First-principles data

NaCl-type mercury(II) selenide was studied in r²SCAN, where its volume equals 23.6 Å³ per atom. Experimentally, HgSe (F-43m) has a volume of 28.07 Å³/atom (diffraction).
Within r²SCAN, strontium rhodium oxide (SrRh2O4) (No. 13) is found to have a volume of 13.3 Å³ per atom.
Within r2SCAN+U, zirconium tungsten oxide (ZrWO4) (No. 12) is found to have a volume of 12.3 Å³ per atom.
Within r2SCANh, barium tantalum niobium oxide (BaTaNbO6) (No. 173) is found to have a volume of 15.6 Å³ per atom.